| Crystal | Symmetry | System | Theory | Remark | Result | expt. |
|---|---|---|---|---|---|---|
| CrAu$_{5}$ | Cmmm, orthorhombic | neutral oxygen at an interstitial site, cell size N$_{atoms}$ = 24 | HSE | - | DOS within ~0.4 eV of E$_{F}$ 0.263 states/eV per atom; spin polarisation near the Fermi level -14.09 %; highest spin magnetic moment among all atomic sites 4.069 μB | - |
| (110) TlCuHfS$_{3}$ surface | Cmcm, orthorhombic | t$_{film}$ = 7.1 Å | HSE | - | VBM depth below vacuum 5.62 eV | - |
| Sc$_{2}$PdCu | Fm$\bar{3}$m, cubic | neutral scandium monovacancy, cell size N$_{atoms}$ = 32 | HSE | - | DOS within ~0.4 eV of E$_{F}$ 0.550 states/eV per atom | - |
| cubic BaSnO$_{3}$ | Pm$\bar{3}$m, cubic | - | HSE | - | isotropic shear modulus μ (Hill approximation) 102.2 GPa; Hill Young's modulus E$_{H}$ 252.8 GPa; isotropic Poisson ratio (VRH) 0.236; v$_{L}$ (polycrystal) 6.408 km/s; transverse sound velocity v$_{t}$ of the polycrystalline aggregate 3.765 km/s; Debye temperature derived from elastic moduli 515.5 K | shear modulus = 99.9 GPa (polycrystal, 95% dense, ultrasonic pulse-echo), Young's modulus = 244 GPa (ceramic, 298 K, 95% dense), Poisson's ratio = 0.221 (polycrystal, 95% dense, ultrasonic pulse-echo), longitudinal speed of sound = 6150 m/s, or 6.15 km/s (cubic, single crystal, 298 K, flux-grown), transverse speed of sound = 3814 m/s (ceramic, 95% dense, ultrasonic pulse-echo), Debye temperature = 497 K (single crystal, calorimetric, flux-grown, undoped) |
| HfZrSnSe$_{6}$ | R3, rhombohedral | ultrathin sheet, 2 ML | r2SCAN+D3(BJ) | - | VBM depth below vacuum 6.15 eV | - |
| (111) MgGa$_{3}$ surface | Pm$\bar{3}$m, cubic | t$_{film}$ = 11.9 Å | r²SCAN | - | surface energy σ 0.51 J/m^2 | - |
| (001) SrMgAu surface | Pnma, orthorhombic | t$_{film}$ = 8.9 Å | LDA | doubtful: it includes the strain energy of another functional's geometry | surface energy σ 1.03 J/m^2 | - |
| PtNb$_{2}$Te$_{6}$ | C2/m, monoclinic | ultrathin sheet, 1L nanosheet | r2SCAN+rVV10 | - | cleavage energy E$_{cl}$ 0.38 J/m^2 | - |
| AgTeI | C2/m, monoclinic | - | r²SCAN | - | theoretical minimum vertical band gap 0.839 eV | - |
| TbPd2Sn | Fm-3m | (110) surface, 4.7 Å film | GGA-PBEsol | doubtful | DOS within ~0.2 eV of E$_{F}$ 2.376 states/eV per atom | - |
| NiCuAl3 | R3m | (11-20) surface, 8.3 Å film | r2SCAN+rVV10 | - | workfunction 4.38 eV | - |
| La3Rh2PtSn3 | P-62m | - | HSE | - | theoretical energy band gap 0.00 eV | - |
| TaSn4S6Se4 | P3m1 | As substituting for S (site 6 of 6), 1 in 18 | r2SCAN+D3(BJ) | - | ΔE$_{sub}$ 2.07 eV | - |
| La$_{3}$Rh$_{2}$ | R$\bar{3}$, rhombohedral | neutral lanthanum monovacancy (14-fold site), cell size N$_{atoms}$ = 30 | BEEF-vdW | - | DOS within ~0.4 eV of E$_{F}$ 0.773 states/eV per atom | - |
| YPt$_{3}$P | I4mm, tetragonal | - | GGA-PBEsol | without LO-TO splitting | top zone-centre optical mode 464 cm⁻¹ | - |
| Pb$_{2}$SnBr$_{6}$ | R$\bar{3}$m, rhombohedral | neutral lead-on-bromine antisite (site 2 of 3), cell size N$_{atoms}$ = 36 | HSE | - | theoretical maximum gap around the Fermi energy 1.004 eV; theoretical HOMO-LUMO gap 0.943 eV; total spin moment m$_{s}$ of the cell 3 μB; highest spin magnetic moment among all atomic sites 1.037 μB | - |
| PtNi2Cu3 | P3m1 | (11-20) surface, 3.9 Å film | GGA-PBEsol | - | average distance from each atom to its closest neighbor 2.398 Å; distance between the top and bottom atomic planes of the slab 2.706 Å; shortest interatomic distance d$_{min}$ 2.214 Å | - |
| AgZnGa | I4mm | (100) surface, 12.1 Å film | HSE | - | workfunction 3.99 eV | - |
| RuRh$_{5}$Al$_{6}$ | Immm, orthorhombic | - | HSE03 | - | DOS within ~0.4 eV of E$_{F}$ 0.136 states/eV per atom | - |
| BaAgBi | P$\bar{6}$m2, hexagonal | - | r²SCAN | - | DOS within ~0.2 eV of E$_{F}$ 0.047 states/eV per atom | - |
| ZrCuGa | F-43m | (110) surface, 12.5 Å film | r2SCAN+rVV10 | - | workfunction 4.03 eV | - |
| Ni$_{3}$P | - | slab cut parallel to the (001) plane, ≈10 Å thick, Ni → Co substitution at the outermost Ni sites | GGA-PBEsol | - | magnetic moment per atom 0.17 Bohr magnetons per atom | - |
| LaAg5F8 | I-4m2 | Au substituting for Ag (site 2 of 2), 1 in 10 | HSE | - | theoretical maximum gap around the Fermi energy 2.723 eV; theoretical HOMO-LUMO gap 2.723 eV | - |
| BaCdOPo | P63mc | - | r²SCAN | - | electron effective mass m* 0.13 m_0 | - |
| Sc$_{3}$SiSe | - | slab cut parallel to the (100) plane, ≈15-Å-thick layer with the outermost Sc substituted by Y, indices in the ordered crystal's lattice basis | HISS | - | theoretical energy band gap 0.00 eV | - |
| La$_{2}$RuN$_{3}$ | Immm, orthorhombic | neutral lanthanum monovacancy, cell size N$_{atoms}$ = 30 | BLYP | - | DOS within ~0.4 eV of E$_{F}$ 0.693 states/eV per atom | - |
| ordered Sn$_{1.5}$GeSi$_{0.5}$N$_{4}$ | R3m, rhombohedral | neutral nitrogen monovacancy (site 4 of 4), cell size N$_{atoms}$ = 56 | GAM | doubtful: the moment doesn't fit the electron count, so bands are partly filled on this k-mesh | total spin moment m$_{s}$ of the cell 0.750 μB; highest spin magnetic moment among all atomic sites 0.133 μB | - |
| RuFeP$_{2}$ | Pmc2$_{1}$, orthorhombic | - | HSE | doubtful | volume 12.1 A^3/atom | - |
| zircon-type ScVO$_{4}$ | I4$_{1}$/amd, tetragonal | sulfur incorporated on the oxygen sublattice, 1 in every 24 substituted | GGA-PBEsol | - | ΔE$_{sub}$ 3.97 eV | - |
| ZrSn3S8 | P2/m | - | rev-vdW-DF2 | - | electron effective mass m* 0.56 m_0 | - |
| CdZn3Se2Te2 | Pmm2 | - | HSE | - | theoretical maximum gap around the Fermi energy 1.625 eV; theoretical HOMO-LUMO gap 1.625 eV | - |
| La$_{3}$Y$_{2}$Sc$_{4}$Ga$_{6}$ | F222, orthorhombic | - | PET-MAD-S 1.6 (machine-learned potential) | - | heat of formation -0.55 eV per atom | - |